Calculated properties

1. MoPI [No. 187]: DFT (r2SCAN) mean density of states in a window of roughly ±0.2 eV centred on EF 0.537 states/eV per atom, spin polarization near the Fermi level 45.14 %, maximum spin magnetic moment on a single atom 1.714 μB
2. BaCaTi2O6 [P4/mmm]: DFT (LDA) effective mass of electrons 0.55 m0
3. HgCdBr4, 2D sheet: PBE+D3 effective mass of electrons 0.48 m0
4. ReNbS2Se2 [No. 156]: optB88-vdW mean density of states in a window of roughly ±0.2 eV centred on EF 0.783 states/eV per atom
5. Ta3Mo3Co7 [R3m]: BLYP (remark: doubtful: it includes the strain energy of another functional's geometry) enthalpy of formation -0.1 eV per atom
6. BeZnSnGeP4 [I-4]: SevenNet-0+D3(BJ) (machine-learned potential) mean atomic volume 19 Å³/atom
7. Ag2S [Cmcm]: DFT (PBEsol) longest S–X distance (X = first-shell neighbor) 2.636 Å
8. Pd4FeDy [No. 187]: DFT (PBEsol) enthalpy of formation -0.3 eV per atom
9. Al10Cu2Co2Ir [No. 99], +3% biaxial strain in the (001) plane, other dimensions held: rSCAN mean density of states in a window of roughly ±0.4 eV centred on EF 0.417 states/eV per atom
10. Mo3WN4 [No. 10]: DFT (LDA) mean density of states in a window of roughly ±0.2 eV centred on EF 0.459 states/eV per atom
11. Ca2SiCO6 [No. 155], +2.4% biaxial strain in the (0001) plane: r2SCAN+D3(BJ) calculated energy band gap 4.2 eV
12. Ni2Sc [No. 227], +0.5% biaxial strain in the (001) plane: PET-OMAD-S (machine-learned potential) energy relative to the unstrained structure 0.436 meV/atom, mean biaxial stress (tension positive) 1.047 GPa
13. FeAl [Pm-3m], +2.4% biaxial strain in the (001) plane: MEAM (force field) mean atomic volume 13 Å³/atom; vs lab value: unstrained FeAl (Pm-3m): volume = 12.32 Å³/atom (diffraction)
14. Sr2CaO3 [P-3m1], -1.2% biaxial strain in the (0001) plane: GW (G₀W₀@PBE) calculated energy band gap 5.2 eV
15. V3Ca2Na2O10 [No. 139]: PBE+U net magnetic moment μ 0.1 μB/atom
16. BiSb3S6 [No. 160]: PBE+D3(BJ) (remark: doubtful: the gap is so narrow that the bands may be inverted) effective mass of electrons 0.20 m0